Computed values

formula; symmetry; case; method; remark; result; experiment
rock-salt RbCl; -; at 4.5 GPa; HSE06@PBE; -; calculated band gap 6.83 eV; RbCl (NaCl type, Fm-3m) at ambient pressure: band gap = 8.2 eV
ordered In₀.₇₅Ga₀.₂₅Se₀.₅S₀.₅; P3m1, #156; -1% biaxial strain in the (0001) plane; r2SCAN+rVV10; -; volume per atom 26.4 Å³ per atom; -
HfS₃; P2₁/m, #11; -; PET-OMat-S+D3(BJ) (machine-learned potential); -; volume per atom 19.8 Å³ per atom; -
ordered Mg₀.₅Zn₀.₅O; Cmmm, #65; -0.8% biaxial strain in the (001) plane; vdW-DF-cx+U; -; volume per atom 12.0 Å³ per atom; -
zinc-blende GaAs; F-43m; +1.5% uniaxial strain along [110]; GFN1-xTB (tight binding); -; "strain energy 1.222 meV per atom; uniaxial stress (tension positive) 1.086 GPa"; -
KCo₃F₁₀; Pma2, #28; -; PBE+U; -; maximum spin magnetic moment on a single atom 3.230 Bohr magnetons; -
LuScNiO4; I4mm; -; DFT (PBEsol); -; net spin moment 0.08 μ_B/atom; -
MnNi₂Zn; Pmmm, #47; -; WC; -; net spin moment 1.08 μ_B/atom; -
Sn2SeTe; R-3m; -; PET-MAD-S 1.6 (machine-learned potential); -; lowest optical phonon frequency at Γ (imaginary shown as negative) -28.69 cm^-1; -
RbTl₂Bi; Fm3̄m, #225; -; DFT (PBE); -; volume per atom 35.6 Å³ per atom; -
ordered In₀.₅Ga₀.₅S; P6̄m2, #187; -; SevenNet-l3i5+D3(BJ) (machine-learned potential); -; bulk elastic modulus 35 GPa; -
ordered Ge₀.₇₅Si₀.₂₅; R3m, #160; -; DFT (PBE); doubtful: the gap is so narrow that the bands may be inverted; electron effective mass m* 0.02 m0; -
YNi₃Ga₂; P6/mmm, #191; -; DFT (PBE); -; volume per atom 15.0 Å³ per atom; volume = 14.99 Å³/atom (diffraction)
TiTaC2; R-3m; -; r2SCAN meta-GGA; -; volume per atom 10.6 Å³ per atom; -
AgCuAl; P3m1; at 6 GPa; MS2; -; "electronic density of states near the Fermi level (within about 0.2 eV) 0.294 states/eV per atom; mean Fermi speed 9.261 10⁵ m/s"; -
SrAl2Si2; P-3m1; +3% biaxial strain in the (0001) plane, other dimensions held; PET-MAD-S 1.6 (machine-learned potential); -; "strain energy 18.32 meV per atom; mean in-plane stress σ∥ (positive = tensile) 4.003 GPa"; -
SnSi3O8; C2; -; mBJ; -; calculated minimum direct band gap 5.772 eV; -
W3TeO12; Pmmm; -; DFT (PBE); doubtful; electron effective mass m* 1.16 m0; -
stannite Cu₂MnSnS₄; I4̄2m, #121; -1.5% uniaxial strain along [100]; MACE-MPA-0 (machine-learned potential); -; "strain energy 0.447 meV per atom; uniaxial stress (tension positive) -0.452 GPa"; -
ordered Ga₀.₇₅Al₀.₂₅Sb; P4̄m2, #115; -; r2SCAN+D3(BJ); -; volume per atom 28.6 Å³ per atom; -
TiCuNiAl; P4mm, #99; -; PET-OMat-S (machine-learned potential); -; bulk elastic modulus 134 GPa; -
Ga₇N₂P₃As₂; Imm2, #44; -; GFN1-xTB (tight binding); -; bulk elastic modulus 70 GPa; -
ordered Ba₀.₅Sr₀.₅ZrO₃; Fm3̄m, #225; -; WC; -; formation energy per atom -3.37 eV atom⁻¹; -
CdF2; P42/mnm; +2.4% biaxial strain in the (001) plane, other dimensions held; PET-MAD-S 1.6 (machine-learned potential); -; "strain energy 8.593 meV per atom; mean in-plane stress σ∥ (positive = tensile) 3.542 GPa"; -
YSc₂InN₄; I4̄m2, #119; -; DFT-LDA; -; lowest optical phonon frequency at Γ (imaginary shown as negative) 142.5 cm^-1; -
SrCo2ZrO6; P4/mmm; at 9 GPa; DFT (PBE); doubtful; electronic density of states near the Fermi level (within about 0.2 eV) 0.320 states/eV per atom; -
La2Ge; P63/mmc; -; SevenNet-0 (machine-learned potential); without LO-TO splitting; highest phonon wavenumber at q = 0 (without LO–TO splitting) 106 cm^-1; -
MnCo₂Zn₇O₁₀; P3m1, #156; -; PBE+U; -; net spin moment 0.25 μ_B/atom; -
Co; Fm3̄m, #225; -; DFT (PBE); -; volume per atom 11.0 Å³ per atom; volume = 11.13 Å³/atom (291 K, diffraction)
B2 RhAl; Pm-3m; -; DFT (PBEsol); -; "electronic density of states near the Fermi level (within about 0.2 eV) 0.266 states/eV per atom; mean Fermi speed 5.694 10⁵ m/s; Hill shear modulus 100.4 GPa; Hill-averaged Young's modulus 260.5 GPa; stiffness matrix element C11 315.9 GPa; stiffness matrix element C12 162.5 GPa"; -
ScCoO₃; P6₃/mmc, #194; at 3 GPa; r2SCAN meta-GGA; -; net spin moment 0.36 μ_B/atom; -
Nb₂CN; P4/mmm, #123; -; PET-OMat-S (machine-learned potential); without LO-TO splitting; highest phonon wavenumber at q = 0 (without LO–TO splitting) 506 cm^-1; -